Relaxed structures from a DFT study of Fe on Pb's site in Pb2ZrTiO6 (R3m)

They can include metastable forms and reference structures, such as a clean host or a free molecule. Learned potentials proposed many of the starting structures, and made any amorphous part.

A periodic cell (FeO78Pb25Ti13Zr13, atomic moments summing to 3.9 μB), relaxed in r2SCAN:
130
Lattice="11.4679 -3.3105 4.7477 8.6009 1.6552 -9.4954 2.867 8.2762 9.4954" pbc="T T T"
O 9.927 2.428 -7.635
Ti 8.573 1.655 -6.232
O 10.039 0.829 -5.396
O 7.156 0.811 -5.297
O 15.739 0.824 -5.316
O 12.877 0.854 -5.324
O 8.64 3.324 -5.307
Pb 11.331 3.325 -4.814
Zr 11.514 -0.03 -3.973
Zr 17.185 0.014 -3.861
Zr 8.535 4.911 -3.835
O 12.943 -0.874 -2.86
O 15.647 -0.855 -2.872
O 11.247 1.739 -2.899
O 17.16 1.771 -2.872
O 12.815 3.996 -2.867
O 10.179 4.238 -2.889
O 18.701 -0.847 -2.847
O 5.618 1.764 -2.821
O 7.005 4.128 -2.815
Pb 11.33 6.635 -2.47
Pb 14.362 1.68 -2.435
Fe 9.574 1.076 -1.989
Ti 14.316 -1.657 -1.494
Ti 5.761 3.295 -1.471
Ti 17.175 3.333 -1.495
Ti 11.468 3.371 -1.519
O 2.836 0.009 -0.573
O 8.537 0.04 -0.639
O 14.313 0.006 -0.565
O 4.203 2.53 -0.581
O 9.944 2.499 -0.647
O 12.831 2.457 -0.586
O 15.718 2.489 -0.59
O 18.599 2.485 -0.557
O 11.442 4.961 -0.552
O 17.152 4.969 -0.554
O 9.994 7.427 -0.59
O 12.883 7.457 -0.548
O 7.001 2.551 -0.361
Pb 11.544 -0.091 0.008
Pb 5.714 0.037 -0.044
Pb 17.105 0.002 0.008
Pb 8.56 4.961 -0.028
Pb 14.311 5.02 -0.028
Zr 2.839 1.675 0.869
Zr 8.571 1.673 0.851
Zr 14.282 1.688 0.875
Zr 11.427 6.646 0.875
Zr 17.167 6.628 0.893
O 10.091 0.758 1.843
O 11.44 -1.577 1.91
O 7.098 0.732 1.874
O 4.384 0.805 1.857
O 12.798 0.781 1.909
O 15.79 0.803 1.853
O 2.842 3.414 1.898
O 8.635 3.4 1.897
O 14.311 3.438 1.87
O 20.036 3.401 1.866
O 7.212 5.711 1.862
O 18.68 5.738 1.891
O 9.909 5.761 1.877
O 12.943 5.766 1.876
O 15.629 5.78 1.881
O 11.419 8.394 1.871
Pb 14.283 8.302 2.249
Pb 8.568 -1.594 2.307
Pb 14.375 -1.594 2.306
Pb 5.695 3.327 2.296
Pb 11.39 3.342 2.319
Pb 17.152 3.279 2.318
Pb 8.567 8.284 2.333
Ti 5.726 0.017 3.235
Ti 14.292 4.959 3.244
Ti 20.02 4.979 3.249
Ti 11.431 0.017 3.256
Ti 8.562 4.984 3.257
O 9.985 -0.82 4.177
O 12.836 -0.808 4.215
O 5.748 1.669 4.154
O 11.393 1.681 4.175
O 17.106 1.695 4.173
O 4.247 4.133 4.203
O 7.136 4.147 4.184
O 12.861 4.131 4.16
O 18.595 4.143 4.183
O 10.01 4.191 4.206
O 15.727 4.168 4.191
O 8.539 6.648 4.161
O 14.26 6.623 4.186
O 20.025 6.616 4.196
Pb 11.451 -3.268 4.717
Pb 14.33 1.64 4.697
Pb 8.57 1.676 4.717
Pb 5.732 6.635 4.731
Pb 17.24 6.594 4.713
Pb 11.422 6.66 4.698
Zr 5.682 3.302 5.619
Zr 11.445 3.321 5.63
Zr 17.162 3.31 5.628
Zr 8.615 8.306 5.666
O 7.223 2.442 6.617
O 12.956 2.43 6.618
O 15.647 2.444 6.64
O 9.926 2.457 6.643
O 5.742 5.048 6.63
O 11.577 5.095 6.626
O 17.202 5.071 6.634
O 10.022 7.251 6.62
O 4.343 7.362 6.621
O 7.05 7.406 6.604
O 12.72 7.586 6.594
Pb 8.466 5 7.037
Pb 11.437 0.022 7.077
Pb 14.294 4.934 7.073
Ti 14.29 1.654 8.003
Ti 5.678 6.636 7.992
Ti 11.395 6.566 7.986
O 12.848 0.851 8.927
O 14.278 3.329 8.917
O 7.143 5.803 8.917
O 15.757 5.791 8.945
O 18.632 5.824 8.935
O 12.902 5.857 8.916
O 10.03 5.779 8.953
Pb 11.414 3.256 9.476
Zr 14.3 4.957 10.386
O 12.782 4.07 11.37
O 8.572 6.729 11.369

A periodic cell (FeO78Pb25Ti13Zr13, charge +2, atomic moments summing to 3.8 μB), relaxed in r2SCAN:
130
Lattice="11.4679 -3.3105 4.7477 8.6009 1.6552 -9.4954 2.867 8.2762 9.4954" pbc="T T T"
O 9.919 2.433 -7.607
Ti 8.577 1.647 -6.207
O 8.584 3.332 -5.371
O 10.013 0.827 -5.294
O 15.705 0.846 -5.296
O 7.103 0.862 -5.305
O 12.833 0.855 -5.316
Pb 11.543 3.201 -4.89
Zr 17.167 -0.025 -3.903
Zr 11.374 0.034 -3.801
O 12.982 -0.797 -2.851
O 15.656 -0.85 -2.863
O 18.711 -0.823 -2.874
O 17.123 1.741 -2.869
O 5.545 1.792 -2.899
O 11.557 1.811 -2.889
O 12.669 4.208 -2.866
O 7.28 3.921 -2.784
O 9.864 3.955 -2.769
Pb 14.367 1.488 -2.497
Pb 11.449 6.66 -2.421
Fe 8.576 3.135 -1.794
Ti 5.582 3.351 -1.553
Ti 14.278 -1.692 -1.495
Ti 11.569 3.331 -1.537
Ti 17.117 3.305 -1.503
O 7.267 2.483 -0.71
O 9.875 2.503 -0.699
O 2.911 0.002 -0.568
O 14.418 0.009 -0.554
O 15.668 2.542 -0.577
O 11.415 4.952 -0.561
O 17.126 4.956 -0.552
O 12.863 7.473 -0.565
O 18.517 2.433 -0.528
O 4.297 2.517 -0.54
O 12.807 2.47 -0.496
O 9.991 7.415 -0.546
O 8.611 -0.152 -0.311
Pb 17.081 -0.15 -0.165
Pb 5.636 -0.037 -0.019
Pb 11.411 -0.029 -0.025
Pb 14.391 4.923 -0.015
Pb 11.429 9.884 -0.017
Pb 8.554 5.23 0.102
Zr 20.025 1.79 0.699
Zr 2.821 1.647 0.868
Zr 8.546 1.638 0.901
Zr 14.31 1.645 0.882
Zr 11.49 6.615 0.893
Zr 17.18 6.624 0.894
O 11.294 -1.531 1.848
O 8.563 3.455 1.843
O 12.842 0.713 1.879
O 4.337 0.794 1.887
O 7.015 0.869 1.921
O 10.163 0.944 1.861
O 15.965 0.915 1.863
O 2.779 3.402 1.869
O 14.314 3.408 1.889
O 20.039 3.384 1.896
O 15.672 5.733 1.893
O 18.69 5.734 1.901
O 7.232 5.808 1.887
O 9.906 5.794 1.883
O 12.981 5.77 1.927
O 11.428 8.38 1.886
Pb 14.324 -1.821 2.252
Pb 8.627 -1.702 2.279
Pb 11.386 3.244 2.301
Pb 5.677 3.311 2.302
Pb 17.113 3.38 2.304
Pb 8.57 8.25 2.342
Pb 14.308 8.252 2.351
Ti 11.463 -0.018 3.241
Ti 20.032 4.951 3.241
Ti 5.7 -0.002 3.257
Ti 8.57 4.942 3.286
Ti 14.267 4.973 3.274
O 12.834 -0.88 4.182
O 9.973 -0.754 4.166
O 11.506 1.649 4.179
O 17.235 1.637 4.181
O 5.606 1.655 4.223
O 4.279 4.123 4.158
O 7.111 4.148 4.183
O 10.003 4.116 4.172
O 15.76 4.13 4.174
O 18.644 4.108 4.221
O 12.881 4.152 4.215
O 8.579 6.614 4.212
O 14.34 6.625 4.229
O 20.074 6.622 4.17
Pb 8.548 1.603 4.731
Pb 14.25 1.658 4.729
Pb 5.765 6.633 4.715
Pb 17.088 6.643 4.73
Pb 11.443 6.562 4.772
Zr 5.695 3.327 5.63
Zr 11.415 3.258 5.641
Zr 17.116 3.331 5.627
Zr 8.643 8.29 5.68
O 7.193 2.442 6.621
O 9.892 2.414 6.642
O 15.671 2.379 6.624
O 12.986 2.478 6.648
O 11.434 5.021 6.607
O 5.678 5.096 6.624
O 17.144 5.087 6.638
O 7.052 7.43 6.616
O 10.075 7.348 6.712
O 12.816 7.324 6.702
O 4.374 7.472 6.662
Pb 11.428 -0.166 6.957
Pb 14.139 4.95 7.036
Pb 8.648 4.954 7.073
Ti 14.328 1.661 8.002
Ti 5.725 6.599 8
Ti 11.429 6.711 8.042
O 14.351 3.299 8.949
O 10.029 5.7 8.943
O 12.842 5.678 8.919
O 7.164 5.817 8.934
O 18.614 5.797 8.926
O 12.909 0.813 8.961
O 15.727 5.869 8.98
Pb 11.432 3.466 9.414
Zr 14.306 4.948 10.366
O 12.785 4.075 11.378
O 8.568 6.745 11.367

A periodic cell (FeO78Pb25Ti13Zr13, charge -2, atomic moments summing to 2.1 μB), relaxed in r2SCAN:
130
Lattice="11.4679 -3.3105 4.7477 8.6009 1.6552 -9.4954 2.867 8.2762 9.4954" pbc="T T T"
O 9.968 2.39 -7.615
Ti 8.58 1.647 -6.229
O 10.047 0.807 -5.356
O 7.159 0.82 -5.299
O 12.885 0.83 -5.316
O 15.761 0.81 -5.3
O 8.653 3.314 -5.299
Pb 11.401 3.341 -4.808
Zr 11.47 -0.028 -3.932
Zr 17.192 -0.019 -3.867
Zr 8.552 4.904 -3.844
O 15.666 -0.872 -2.859
O 18.738 -0.849 -2.853
O 17.187 1.742 -2.873
O 11.365 1.758 -2.88
O 12.839 4.051 -2.85
O 10.188 4.21 -2.88
O 12.961 -0.85 -2.85
O 5.636 1.765 -2.816
O 7.03 4.123 -2.809
Pb 14.355 1.646 -2.43
Pb 11.375 6.525 -2.447
Fe 9.697 1.046 -1.888
Ti 14.325 -1.684 -1.507
Ti 5.772 3.278 -1.473
Ti 11.439 3.287 -1.533
Ti 17.178 3.328 -1.501
O 2.883 0.013 -0.567
O 12.848 2.425 -0.575
O 4.213 2.546 -0.57
O 15.738 2.459 -0.586
O 18.617 2.453 -0.553
O 11.497 4.98 -0.563
O 10.017 7.419 -0.577
O 8.502 -0.009 -0.533
O 14.336 -0.015 -0.549
O 9.951 2.586 -0.531
O 17.183 4.939 -0.528
O 12.912 7.468 -0.524
O 7.017 2.551 -0.358
Pb 11.625 -0.142 -0.014
Pb 5.772 0.007 -0.027
Pb 17.126 0.018 0.008
Pb 8.594 4.907 -0.02
Pb 14.295 5.022 -0.035
Zr 8.612 1.634 0.827
Zr 2.86 1.656 0.874
Zr 14.303 1.678 0.875
Zr 11.436 6.618 0.86
Zr 17.185 6.616 0.876
O 11.474 -1.599 1.924
O 4.403 0.809 1.883
O 7.091 0.79 1.914
O 10.123 0.757 1.859
O 12.83 0.773 1.934
O 15.83 0.825 1.859
O 2.864 3.405 1.905
O 8.588 3.389 1.93
O 14.311 3.434 1.86
O 20.063 3.39 1.873
O 7.245 5.749 1.884
O 9.938 5.726 1.88
O 18.711 5.745 1.887
O 12.971 5.778 1.888
O 15.661 5.768 1.89
O 11.437 8.368 1.887
Pb 8.59 -1.647 2.312
Pb 14.359 -1.644 2.336
Pb 5.81 3.209 2.293
Pb 11.441 3.291 2.325
Pb 17.166 3.267 2.327
Pb 8.583 8.233 2.34
Pb 14.254 8.283 2.275
Ti 5.723 -0.019 3.236
Ti 11.444 -0.012 3.245
Ti 14.312 4.962 3.244
Ti 20.04 4.955 3.248
Ti 8.584 4.949 3.252
O 9.998 -0.836 4.183
O 12.853 -0.842 4.23
O 5.765 1.654 4.194
O 11.416 1.659 4.184
O 17.135 1.69 4.185
O 4.272 4.128 4.228
O 12.88 4.118 4.16
O 18.605 4.143 4.186
O 7.16 4.155 4.208
O 10.043 4.176 4.21
O 15.749 4.153 4.188
O 8.606 6.636 4.175
O 14.303 6.611 4.203
O 20.052 6.605 4.203
Pb 11.474 -3.288 4.729
Pb 8.573 1.616 4.722
Pb 14.373 1.617 4.707
Pb 5.757 6.605 4.735
Pb 11.398 6.587 4.707
Pb 17.217 6.594 4.719
Zr 5.714 3.293 5.626
Zr 11.457 3.286 5.628
Zr 17.186 3.29 5.628
Zr 8.629 8.313 5.656
O 7.256 2.423 6.632
O 12.982 2.437 6.633
O 15.658 2.459 6.644
O 5.752 5.051 6.645
O 11.556 5.053 6.623
O 17.201 5.072 6.623
O 10.056 7.275 6.62
O 4.397 7.392 6.629
O 7.101 7.379 6.613
O 12.756 7.493 6.647
O 9.963 2.407 6.659
Pb 11.426 0.02 7.087
Pb 14.273 4.874 7.075
Pb 8.545 5.046 7.06
Ti 14.325 1.619 7.998
Ti 5.696 6.619 7.987
Ti 11.449 6.614 7.977
O 12.875 0.83 8.936
O 14.309 3.318 8.931
O 7.171 5.79 8.93
O 10.024 5.753 8.925
O 12.914 5.832 8.941
O 18.64 5.782 8.935
O 15.765 5.791 8.95
Pb 11.432 3.27 9.474
Zr 14.316 4.922 10.384
O 12.794 4.08 11.384
O 8.628 6.728 11.37

A periodic cell (FeO78Pb25Ti13Zr13, charge -1, atomic moments summing to 3 μB), relaxed in r2SCAN:
130
Lattice="11.4679 -3.3105 4.7477 8.6009 1.6552 -9.4954 2.867 8.2762 9.4954" pbc="T T T"
O 9.943 2.419 -7.629
Ti 8.592 1.646 -6.231
O 10.044 0.827 -5.368
O 7.161 0.803 -5.312
O 12.882 0.826 -5.335
O 15.747 0.818 -5.315
O 8.621 3.314 -5.319
Pb 11.413 3.358 -4.813
Zr 11.477 -0.021 -3.937
Zr 17.199 -0.005 -3.869
Zr 8.548 4.903 -3.845
O 12.939 -0.883 -2.862
O 15.649 -0.853 -2.876
O 18.716 -0.865 -2.863
O 17.172 1.75 -2.88
O 11.375 1.765 -2.895
O 12.822 4.082 -2.87
O 10.169 4.191 -2.892
O 5.641 1.769 -2.823
O 7.016 4.13 -2.814
Pb 11.376 6.525 -2.455
Pb 14.375 1.662 -2.437
Fe 9.698 1.076 -1.909
Ti 14.332 -1.672 -1.504
Ti 5.77 3.281 -1.471
Ti 11.438 3.285 -1.541
Ti 17.189 3.329 -1.501
O 2.853 0.014 -0.583
O 8.5 0.004 -0.564
O 14.32 -0.008 -0.569
O 12.847 2.442 -0.585
O 4.2 2.545 -0.589
O 15.732 2.469 -0.598
O 18.612 2.471 -0.561
O 17.159 4.947 -0.552
O 11.452 4.991 -0.579
O 10.014 7.441 -0.59
O 9.942 2.589 -0.535
O 12.918 7.458 -0.54
O 7.003 2.549 -0.357
Pb 11.593 -0.127 -0.006
Pb 5.765 0.02 -0.029
Pb 17.125 0.011 0.008
Pb 8.621 4.911 -0.034
Pb 14.309 5.008 -0.035
Zr 8.6 1.647 0.827
Zr 2.861 1.66 0.872
Zr 14.297 1.681 0.874
Zr 11.448 6.618 0.859
Zr 17.192 6.623 0.877
O 10.108 0.739 1.836
O 15.814 0.804 1.842
O 11.461 -1.597 1.915
O 4.394 0.795 1.859
O 7.092 0.754 1.899
O 12.819 0.778 1.929
O 2.86 3.404 1.891
O 8.608 3.391 1.921
O 14.332 3.433 1.861
O 20.064 3.386 1.86
O 7.224 5.709 1.872
O 12.951 5.744 1.876
O 18.682 5.713 1.877
O 9.922 5.751 1.869
O 15.633 5.795 1.867
O 11.435 8.376 1.871
Pb 8.604 -1.596 2.297
Pb 14.376 -1.629 2.316
Pb 5.771 3.287 2.292
Pb 11.419 3.305 2.317
Pb 17.177 3.263 2.317
Pb 8.602 8.251 2.33
Pb 14.311 8.279 2.272
Ti 5.734 0.004 3.243
Ti 8.581 4.963 3.248
Ti 14.312 4.958 3.246
Ti 11.453 0.001 3.254
Ti 20.043 4.969 3.25
O 9.985 -0.828 4.163
O 12.837 -0.828 4.222
O 5.738 1.659 4.172
O 11.389 1.664 4.166
O 17.101 1.689 4.167
O 4.273 4.134 4.192
O 7.159 4.145 4.187
O 12.883 4.107 4.154
O 18.61 4.128 4.175
O 10.041 4.193 4.198
O 15.747 4.172 4.184
O 8.567 6.641 4.16
O 14.271 6.619 4.184
O 20.025 6.607 4.186
Pb 11.468 -3.296 4.724
Pb 14.382 1.626 4.696
Pb 8.584 1.654 4.715
Pb 5.764 6.634 4.732
Pb 11.415 6.599 4.703
Pb 17.226 6.602 4.712
Zr 5.716 3.311 5.625
Zr 11.465 3.3 5.631
Zr 17.195 3.297 5.623
Zr 8.635 8.315 5.659
O 7.241 2.42 6.616
O 9.939 2.43 6.637
O 12.966 2.408 6.62
O 15.655 2.446 6.624
O 5.759 5.062 6.63
O 11.573 5.06 6.62
O 17.213 5.067 6.622
O 10.041 7.248 6.613
O 4.373 7.371 6.624
O 7.078 7.41 6.597
O 12.739 7.517 6.63
Pb 11.458 0.005 7.076
Pb 14.303 4.916 7.072
Pb 8.548 5.041 7.05
Ti 14.316 1.641 7.996
Ti 5.697 6.626 7.993
Ti 11.448 6.618 7.984
O 12.879 0.816 8.921
O 14.288 3.321 8.913
O 7.174 5.807 8.905
O 10.038 5.754 8.925
O 15.773 5.78 8.941
O 18.644 5.812 8.927
O 12.927 5.858 8.92
Pb 11.426 3.262 9.478
Zr 14.315 4.929 10.393
O 12.771 4.093 11.363
O 8.594 6.726 11.358

A periodic cell (FeO78Pb25Ti13Zr13, charge +1, atomic moments summing to 2.9 μB), relaxed in r2SCAN:
130
Lattice="11.4679 -3.3105 4.7477 8.6009 1.6552 -9.4954 2.867 8.2762 9.4954" pbc="T T T"
O 9.951 2.423 -7.619
Ti 8.586 1.657 -6.224
O 10.043 0.821 -5.404
O 7.163 0.802 -5.301
O 15.738 0.817 -5.317
O 12.875 0.899 -5.303
O 8.649 3.325 -5.301
Pb 11.302 3.405 -4.871
Zr 11.538 -0.032 -4.013
Zr 17.193 0.018 -3.862
Zr 8.538 4.907 -3.82
O 12.941 -0.862 -2.857
O 15.653 -0.843 -2.865
O 18.72 -0.831 -2.852
O 11.151 1.699 -2.852
O 17.161 1.778 -2.874
O 12.834 3.937 -2.877
O 10.205 4.251 -2.905
O 9.855 -0.584 -2.845
O 5.621 1.771 -2.808
O 7.015 4.125 -2.794
Pb 11.31 6.696 -2.49
Pb 14.407 1.664 -2.438
Fe 9.732 0.995 -1.898
Ti 14.333 -1.657 -1.492
Ti 5.769 3.3 -1.459
Ti 17.184 3.35 -1.492
Ti 11.507 3.395 -1.55
O 8.601 0.126 -0.733
O 9.911 2.416 -0.736
O 2.85 0.009 -0.567
O 14.326 0.002 -0.55
O 12.812 2.433 -0.582
O 15.721 2.504 -0.593
O 18.607 2.491 -0.555
O 4.184 2.556 -0.591
O 9.993 7.41 -0.597
O 12.891 7.447 -0.557
O 11.429 4.924 -0.529
O 17.17 4.977 -0.544
O 6.965 2.555 -0.31
Pb 11.627 -0.114 0.033
Pb 17.104 0.006 0.018
Pb 5.693 0.061 -0.044
Pb 8.564 5.027 -0.03
Pb 14.34 5.05 -0.023
Zr 2.839 1.687 0.865
Zr 8.574 1.691 0.854
Zr 14.292 1.708 0.874
Zr 11.437 6.65 0.865
Zr 17.176 6.649 0.897
O 10.108 0.759 1.827
O 15.804 0.82 1.847
O 4.422 0.853 1.845
O 11.46 -1.584 1.931
O 7.144 0.681 1.856
O 12.828 0.781 1.938
O 2.871 3.418 1.903
O 8.693 3.405 1.895
O 20.037 3.404 1.858
O 14.327 3.452 1.874
O 7.224 5.705 1.86
O 9.914 5.793 1.88
O 12.953 5.785 1.887
O 15.638 5.796 1.883
O 18.689 5.751 1.897
O 11.431 8.399 1.861
Pb 14.251 8.303 2.211
Pb 8.583 -1.557 2.298
Pb 14.385 -1.573 2.305
Pb 5.659 3.328 2.282
Pb 11.389 3.342 2.317
Pb 17.147 3.276 2.326
Pb 8.585 8.294 2.337
Ti 5.735 0.018 3.232
Ti 14.296 4.957 3.249
Ti 11.438 0.029 3.263
Ti 8.564 4.988 3.256
Ti 20.018 4.998 3.251
O 5.792 1.675 4.141
O 9.975 -0.802 4.168
O 12.823 -0.802 4.24
O 11.383 1.696 4.177
O 17.092 1.701 4.181
O 4.239 4.111 4.213
O 12.88 4.119 4.16
O 18.61 4.134 4.193
O 7.157 4.155 4.192
O 10.047 4.239 4.212
O 15.737 4.183 4.201
O 14.256 6.621 4.209
O 20.038 6.612 4.21
O 8.56 6.653 4.161
Pb 11.346 6.647 4.642
Pb 11.454 -3.241 4.72
Pb 14.351 1.643 4.686
Pb 8.573 1.683 4.714
Pb 5.736 6.647 4.729
Pb 17.266 6.594 4.712
Zr 5.691 3.299 5.606
Zr 11.457 3.325 5.632
Zr 17.167 3.313 5.632
Zr 8.622 8.318 5.674
O 12.96 2.431 6.626
O 7.236 2.455 6.618
O 9.941 2.464 6.649
O 5.768 5.039 6.627
O 11.636 5.123 6.621
O 17.206 5.081 6.634
O 10.032 7.233 6.598
O 4.344 7.347 6.621
O 7.06 7.398 6.603
O 15.654 2.458 6.653
Pb 8.421 5.004 7.019
Pb 11.414 0.031 7.077
Pb 14.338 4.914 7.079
Ti 14.287 1.66 8
Ti 11.407 6.535 7.959
Ti 5.678 6.646 7.99
O 12.861 0.83 8.923
O 14.279 3.328 8.925
O 7.147 5.8 8.915
O 18.641 5.826 8.941
O 12.912 5.883 8.925
O 10.055 5.834 8.977
O 15.774 5.793 8.957
Pb 11.401 3.247 9.48
Zr 14.302 4.961 10.387
O 12.802 4.054 11.382
O 8.536 6.743 11.378

A periodic cell (FeO78Pb25Ti13Zr13, charge +3, atomic moments summing to 2.9 μB), relaxed in r2SCAN:
130
Lattice="11.4679 -3.3105 4.7477 8.6009 1.6552 -9.4954 2.867 8.2762 9.4954" pbc="T T T"
O 9.99 2.323 -7.634
Ti 8.607 1.647 -6.225
O 8.704 3.316 -5.381
O 9.986 0.726 -5.318
O 15.699 0.732 -5.337
O 7.077 0.945 -5.313
O 12.822 0.881 -5.332
Pb 11.571 3.218 -4.912
Zr 17.196 -0.038 -3.918
Zr 11.408 0.034 -3.81
O 15.737 -0.946 -2.852
O 18.772 -0.75 -2.87
O 13.039 -0.736 -2.853
O 17.036 1.726 -2.897
O 5.542 1.798 -2.878
O 11.49 1.816 -2.915
O 12.736 4.153 -2.899
O 7.341 3.861 -2.841
O 9.917 4.07 -2.717
Pb 14.422 1.506 -2.493
Pb 11.52 6.577 -2.475
Fe 8.641 3.19 -1.774
Ti 5.649 3.288 -1.575
Ti 14.311 -1.69 -1.492
Ti 11.631 3.302 -1.548
Ti 17.154 3.311 -1.52
O 7.341 2.429 -0.763
O 9.929 2.554 -0.675
O 2.998 -0.007 -0.583
O 18.529 2.325 -0.596
O 15.701 2.579 -0.553
O 17.29 4.932 -0.551
O 12.758 7.568 -0.62
O 14.511 -0.004 -0.548
O 12.861 2.393 -0.542
O 4.396 2.592 -0.459
O 11.603 4.917 -0.548
O 6.129 4.95 -0.545
O 9.754 7.079 -0.521
O 8.688 -0.162 -0.332
Pb 17.204 -0.143 -0.192
Pb 5.666 -0.055 -0.041
Pb 11.479 -0.053 -0.047
Pb 14.37 4.894 -0.038
Pb 8.491 5.209 0.146
Zr 20.058 1.787 0.679
Zr 2.85 1.64 0.859
Zr 8.593 1.6 0.866
Zr 14.37 1.625 0.888
Zr 11.498 6.594 0.867
Zr 17.172 6.613 0.865
O 8.43 3.503 1.717
O 11.308 -1.558 1.848
O 12.885 0.659 1.849
O 19.834 3.396 1.84
O 7.346 5.976 1.85
O 11.313 8.362 1.844
O 4.393 0.845 1.897
O 7.087 0.801 1.906
O 10.191 0.956 1.884
O 2.711 3.385 1.864
O 14.192 3.397 1.86
O 9.994 5.626 1.87
O 15.744 5.635 1.909
O 13.035 5.848 1.904
O 18.793 5.873 1.866
O 16.016 0.983 1.965
Pb 14.23 -1.815 2.219
Pb 5.697 3.28 2.246
Pb 8.579 -1.672 2.269
Pb 11.509 3.291 2.267
Pb 17.203 3.348 2.257
Pb 8.594 8.285 2.301
Pb 14.31 8.25 2.328
Ti 5.707 -0.006 3.245
Ti 11.472 -0.013 3.225
Ti 19.99 4.956 3.201
Ti 8.621 4.962 3.297
Ti 14.309 4.963 3.263
O 12.86 -0.936 4.15
O 4.268 4.03 4.135
O 7.112 4.201 4.147
O 9.983 -0.717 4.175
O 5.715 1.621 4.232
O 11.623 1.626 4.179
O 9.966 4.006 4.152
O 15.685 3.979 4.169
O 12.835 4.211 4.178
O 18.512 4.282 4.162
O 8.718 6.598 4.213
O 14.435 6.588 4.23
O 20.205 6.568 4.182
Pb 8.587 1.607 4.708
Pb 14.242 1.64 4.705
Pb 11.482 6.579 4.75
Pb 5.754 6.651 4.687
Pb 17.122 6.666 4.704
Zr 5.746 3.328 5.596
Zr 11.454 3.265 5.624
Zr 17.111 3.363 5.602
Zr 8.654 8.289 5.676
O 9.967 2.311 6.609
O 15.762 2.276 6.606
O 7.257 2.512 6.637
O 13.058 2.542 6.634
O 11.339 5.011 6.605
O 5.549 5.096 6.599
O 17.058 5.082 6.638
O 7.151 7.304 6.632
O 4.476 7.585 6.61
O 12.886 7.243 6.698
O 10.148 7.417 6.682
Pb 11.445 -0.125 6.93
Pb 8.699 4.999 7.025
Pb 14.223 4.987 7.044
Ti 14.375 1.655 7.982
Ti 5.742 6.594 7.977
Ti 11.446 6.703 8.02
O 14.489 3.283 8.946
O 12.806 5.596 8.938
O 7.087 5.714 8.941
O 18.576 5.7 8.945
O 9.973 5.796 8.912
O 12.912 0.896 8.97
O 15.695 5.932 8.958
Pb 11.428 3.438 9.371
Pb 2.876 8.256 9.449
Zr 14.287 4.921 10.368
O 8.516 6.737 11.335
O 12.908 3.897 11.43

A periodic cell (FeO36Pb11Ti6Zr6, charge +3, net moment 3 μB), relaxed in HSE06:
60
Lattice="5.7339 -6.621 -4.7477 -2.867 8.2762 -4.7477 5.7339 6.621 4.7477" pbc="T T T"
O 4.252 2.403 -7.582
Ti 2.856 1.665 -6.199
O 4.194 0.711 -5.291
O 2.9 3.274 -5.329
O 1.34 5.591 -5.303
O 7.157 5.685 -5.332
O 4.325 5.861 -5.286
O 4.45 -4.024 -5.171
O 6.188 -1.642 -5.242
Pb 5.846 3.18 -4.862
Pb 8.585 8.184 -4.737
Zr 2.897 5.05 -4.05
Zr 8.682 4.928 -3.85
Zr 5.565 0.06 -3.84
O 2.618 6.734 -2.965
O 7.344 -0.596 -2.894
O 5.757 1.799 -2.906
O 7.062 4.09 -2.876
O 8.452 6.695 -2.895
O 1.595 9.242 -2.853
O 4.282 -1.044 -2.789
O 1.634 3.885 -2.798
O 7.293 9.119 -2.845
O 4.197 4.077 -2.68
O -1.198 4.249 -2.746
O 4.326 8.874 -2.733
Pb 5.562 -3.403 -2.6
Pb 8.547 1.486 -2.511
Pb 0.052 6.622 -2.454
Pb 5.847 6.551 -2.425
Fe 2.926 3.208 -1.731
Ti -0.076 3.233 -1.575
Ti 5.907 3.324 -1.52
Ti 2.819 8.274 -1.505
Ti 8.673 -1.716 -1.435
Ti 2.861 -1.587 -1.443
O 1.632 2.433 -0.74
O 8.778 -0.035 -0.574
O 4.21 2.575 -0.642
O 6.99 7.55 -0.591
O 1.27 7.651 -0.607
O 7.144 2.394 -0.541
O 5.935 4.913 -0.541
O 3.94 7.01 -0.491
O 2.998 9.815 -0.455
O 4.267 12.409 -0.537
O 3.023 -0.17 -0.34
Pb 5.807 9.924 -0.19
Pb 5.62 -0.001 -0.032
Pb 8.549 4.863 0.044
Pb 2.703 5.209 0.2
Zr 8.57 1.544 0.902
Zr 2.848 1.627 0.887
Zr 5.813 6.627 0.925
O 2.686 3.519 1.74
O 4.256 5.619 1.837
O 8.515 3.307 1.872
O 7.25 5.707 1.945
O 5.551 8.381 1.885
Pb 5.843 3.378 2.279

A periodic cell (FeO36Pb11Ti6Zr6, charge +2, net moment 4 μB), relaxed in HSE06 with forces of up to 0.31 eV/Å left:
60
Lattice="5.7339 -6.621 -4.7477 -2.867 8.2762 -4.7477 5.7339 6.621 4.7477" pbc="T T T"
O 4.214 2.422 -7.541
Ti 2.889 1.692 -6.2
O 5.731 -1.662 -5.292
O 4.23 0.812 -5.268
O 2.772 3.31 -5.324
O 1.376 5.705 -5.284
O 7.182 5.828 -5.306
O 4.352 5.837 -5.24
Pb 5.917 3.138 -4.874
Pb 8.454 8.184 -4.754
Pb 2.892 -1.689 -4.684
Zr 2.886 5.076 -4.05
Zr 8.647 4.952 -3.874
Zr 5.649 0.025 -3.824
O 7.335 -0.738 -2.903
O 5.834 1.799 -2.895
O 6.992 4.185 -2.854
O 2.706 6.749 -2.914
O 8.481 6.709 -2.87
O 7.235 9.097 -2.88
O 1.533 9.21 -2.903
O 4.279 -0.97 -2.779
O 1.58 3.949 -2.757
O -1.267 4.178 -2.839
O 4.13 3.976 -2.729
O 4.228 9.03 -2.731
Pb 5.393 -3.386 -2.572
Pb 8.649 1.435 -2.499
Pb -0.003 6.649 -2.417
Pb 5.894 6.567 -2.415
Fe 2.86 3.162 -1.749
Ti 8.601 -1.731 -1.467
Ti -0.155 3.345 -1.507
Ti 5.882 3.333 -1.534
Ti 2.884 8.246 -1.513
Ti 2.789 -1.575 -1.429
O 1.558 2.516 -0.681
O 4.149 2.513 -0.689
O 8.696 0.003 -0.575
O 5.736 4.955 -0.559
O 1.319 7.535 -0.607
O 7.063 7.516 -0.586
O 7.087 2.482 -0.492
O 10.079 2.522 -0.494
O 4.133 7.374 -0.479
O 2.756 9.911 -0.503
O 4.272 12.386 -0.548
O 2.955 -0.144 -0.341
Pb 5.479 0.017 -0.07
Pb 5.798 9.846 -0.115
Pb 2.938 5.229 0.136
Zr 8.501 1.569 0.883
Zr 2.778 1.658 0.92
Zr 5.861 6.664 0.929
O 8.667 3.346 1.864
O 2.906 3.456 1.886
O 7.277 5.71 1.945
O 4.256 5.796 1.874
O 5.614 8.41 1.862
Pb 5.677 3.275 2.314
